Na2RhF6 in P42/mnm by r²SCAN => volume 14 Å³ per atom
MnFe6Ge6 in Immm by r²SCAN => volume 14 Å³ per atom
Nb-Mo-Cu compound Nb₆Mo₅Cu in Immm by r²SCAN => volume 16 Å³ per atom
gadolinium rhodium boride (GdRh₃B₂) in P6/mmm by r²SCAN => volume 13 Å³ per atom [measured: volume 13.11 Å³/atom (diffraction)]
FrAsCl₆ in C2/c by r²SCAN+rVV10 => volume 28 Å³ per atom
Pd-Pt-Ag compound Pd₂PtAg₅ in Pbam by r²SCAN => volume 16 Å³ per atom
LuOBr in P4/nmm by r²SCAN+rVV10 => volume 19 Å³ per atom [measured: volume 19.73 Å³/atom (293 K, diffraction)]
Sr3N2 in C2/m by r²SCAN => volume 21 Å³ per atom
Sr-Au-Zn compound SrAu₃Zn₂ in Cmcm by r²SCAN => volume 21 Å³ per atom
Y2PtCu4Ga3 in P-4m2 by r²SCAN => volume 17 Å³ per atom
PmTb3N4 in P2/c by r²SCAN => volume 15 Å³ per atom
strontium silver gallium fluoride (SrAg₂GaF₈) in P2/m by r²SCAN => volume 14 Å³ per atom